First-principles data

Si₃Ge₂Sn [P3m1, no. 156] (+0.5% uniaxial strain along [0001]) was studied in DFT-PBE, where its calculated band-gap energy equals 0.00 eV.
Within PBE+U, AgMnF₅ [Immm, no. 71] is found to have a ΔH_f of -2.21 eV per atom.
Within DFT-PBEsol, hafnium germanate [P4̄2₁m, no. 113] (-1.2% biaxial strain in the (001) plane) is found to have an ε(0) of 26.8.
TaWMo₂S₈ [Pmm2, no. 25] (-1.6% uniaxial strain along [001]) was studied in PBE+D3(BJ), where its length of lattice vector a equals 3.204 angstrom, its cell parameter along the b axis equals 11.98 angstrom, its c-axis length equals 5.444 angstrom, its volumetric mass density equals 6.459 g/cm³, its mean distance to the closest neighbouring atom equals 2.403 angstrom and its shortest center-to-vertex distance in the S coordination polyhedron equals 2.395 angstrom.
Ta₂GeC [P3m1, no. 156] was studied in r²SCAN+SOC, where its average volume per atom equals 17.0 Å³/atom.
La₂RuAlO₆ [P4/mmm, no. 123] (at 3 GPa) was studied in rev-vdW-DF2, where its mean density of states in a window of roughly ±0.2 eV centred on E_F equals 0.347 states/eV per atom, its spin polarization around the Fermi energy equals -7.24 % and its largest single-site spin moment (m_max) equals 0.210 Bohr magnetons.
delafossite PdCoO₂ was studied in DFT-PBE (remark: doubtful), where its c-axis length equals 17.85 angstrom and its average distance from the Pd site to its 2 nearest neighbors equals 2.012 angstrom. As measured, it has a = 2.83, c = 17.743 Å (delafossite).
Ba₃CoNbO₇ [Aea2, no. 41] was studied in PBE+U, where its ΔH_f equals -2.83 eV per atom.
Within rSCAN, calcium metaniobate [P4₂/mnm, no. 136] is found to have a hole conductivity effective mass (directional harmonic mean) of 2.396 mₑ.
Within DFT-r2SCAN, VWGe₂Si₂ [P4/mmm, no. 123] (+2% biaxial strain in the (001) plane, other dimensions held) is found to have a calculated band-gap energy of 0.00 eV.
Within GFN1-xTB (tight binding), GeSi₂ [Cm, no. 8] is found to have an average volume per atom of 24.4 Å³/atom.
Within DFT-PBEsol, Ba₂FeMoSe₆ [I4/m, no. 87] (at 1.5 GPa) (remark: doubtful) is found to have a mean density of states in a window of roughly ±0.2 eV centred on E_F of 0.504 states/eV per atom, a spin polarization around the Fermi energy of -67.64 % and a largest single-site spin moment (m_max) of 2.494 Bohr magnetons.
Within DFT-PBEsol, C15 ThOs₂ is found to have a length of lattice vector a of 7.637 angstrom, a volumetric mass density of 18.26 g/cm³ and a mean distance to the closest neighbouring atom of 2.856 angstrom. Experimentally, it has a = 7.705 Å (MgCu2 type).
HfSiC₂ [P3m1, no. 156] (-1% uniaxial strain along [0001]) was studied in DFT-r2SCAN, where its average volume per atom equals 13.0 Å³/atom.
Within DFT (LDA), rutile titanium dioxide is found to have an average volume per atom of 10.1 Å³/atom. In the lab, it shows a volume of 10.40 Å³/atom (diffraction).
Within PET-MAD-S 1.6 (machine-learned potential), wurtzite indium nitride (remark: without LO-TO splitting) is found to have an ω_max(Γ) of 571 1/cm. Experiment gives InN (F-43m) a highest zone-centre phonon of 457 cm⁻¹ (film, Raman scattering).
BiCu₂PS₂ [I4/mmm, no. 139] was studied in DFT-PBEsol, where its ΔH_f equals 0.02 eV per atom.
PtCoSi [F4̄3m, no. 216] was studied in DFT-PBE, where its compression modulus equals 201 GPa.
Within DFT-PBEsol, pentatitanium trisilicide [P6₃/mcm, no. 193] is found to have a volumetric mass density of 4.465 g/cm³, a mean distance to the closest neighbouring atom of 2.544 angstrom, a length of lattice vector a of 7.404 angstrom, a c-axis length of 5.070 angstrom and a mean first-shell distance at the Ti site of 2.873 angstrom. As measured, it has a density of 4.31 g/cm³ (hexagonal) and a = 7.463, c = 5.165 Å (D8_8 (Mn5Si3 type)).
Mo₂Zr₂C₃N [R3̄m, no. 166] was studied in DFT-r2SCAN (remark: doubtful: it includes the strain energy of another functional's geometry), where its ΔH_f equals -0.56 eV per atom.
Mg3Cd5S7Se [P3m1] was studied in DFT-PBEsol, where its hole conductivity effective mass (directional harmonic mean) equals 0.436 mₑ.
InB₄As₅ [R3m, no. 160] was studied in PET-OMat-S (machine-learned potential) (remark: doubtful: it includes the strain energy of another functional's geometry), where its ΔH_f equals 0.09 eV per atom.
TiW₃ [P2/m, no. 10] (-0.75% uniaxial strain along [001]) was studied in DFT (LDA), where its average volume per atom equals 15.2 Å³/atom.
Within DFT-PBEsol, ScIrSb [P6̄2m, no. 189] is found to have an average volume per atom of 18.6 Å³/atom.